DFT results

formula & symmetry & theory & volume [Å³/atom] & experiment \\
\hline
rocksalt ThGe & - & r²SCAN & 28.3 & volume = 27.63 Å³/atom (diffraction) \\
Zr$_4$Hg$_2$BiN$_3$ & P-3m1 & r²SCAN & 17.0 & - \\
Ta2B & I4/mcm & r²SCAN & 13.6 & volume = 13.56 Å³/atom (diffraction) \\
TiCu2 & P6/mmm & r²SCAN & 15.3 & - \\
PdLaSi & I4$_1$md & GGA-PBEsol & 21.7 & - \\
NiRhSn4 & P4/mmm & r²SCAN & 20.6 & - \\
Ta$_3$ZrC$_4$ & Pm-3m & r²SCAN & 11.5 & - \\
Th$_3$LaN$_5$ & P3m1 & r²SCAN & 18.3 & - \\
AuPt$_6$Sb & Fm-3m & r²SCAN+rVV10 & 16.0 & - \\
Al$_2$MgS$_4$ & Pc & GGA-PBEsol & 21.7 & Al2MgS4 (Pnma): volume = 19.10 Å³/atom (diffraction) \\
InAuEr & P-62m & r²SCAN & 22.2 & volume = 21.80 Å³/atom (diffraction) \\
LaKO$_2$ & R-3m & r²SCAN & 18.6 & volume = 18.49 Å³/atom (diffraction) \\